Calculations on CsHBr2 in I4/mcm with SCAN yield a volume per atom of 34.4 Å³/atom.

Calculations on Pb7S2Se2Te3 in P-1 with DFT (r2SCAN) yield a volume per atom of 30.9 Å³/atom.

With MACE-MPA-0 (machine-learned potential), we obtain for La3Pd2CuAl3 in P-62m a volume per atom of 22.3 Å³/atom.

Calculations on CsK2At3 in P-3m1 with PET-MAD-S 1.6+D3(BJ) (machine-learned potential) yield a volume per atom of 52.5 Å³/atom.

With r²SCAN+D3(BJ), we obtain for Pt2SeS2Te in P1 a volume per atom of 20.2 Å³/atom.

Calculations on LaMnRuP2 in I-4m2 with MACE-MPA-0 (machine-learned potential) (remark: doubtful: it relaxed to a cell whose proportions differ from the given one's by over 8%) yield a volume per atom of 16.8 Å³/atom.

With DFT-PBEsol, we obtain for Ag2InBSe4 in I-4 a volume per atom of 22.8 Å³/atom.

Calculations on PdPtF8 in Imm2 with DFT (LDA) (remark: doubtful: it relaxed to a cell whose proportions differ from the given one's by over 8%) yield a volume per atom of 11.7 Å³/atom.

With DFT-PBEsol, we obtain for AgFeO2 (silver ferrite) in C2/c a volume per atom of 10.8 Å³/atom. As measured, AgFeO2 (R-3m) has a volume of 12.39 Å³/atom (diffraction).

Calculations on BaSrCu2O8 in P1 with SevenNet-0 (machine-learned potential) (remark: doubtful: it relaxed to a cell whose proportions differ from the given one's by over 8%) yield a volume per atom of 14.6 Å³/atom.

With r²SCAN+D3(BJ)-ATM, we obtain for Ga4NAs2Sb in I-42m a volume per atom of 20.2 Å³/atom.

Calculations on Mg4HgSeTe4 in Imm2 with DFT (r2SCAN) yield a volume per atom of 32.7 Å³/atom.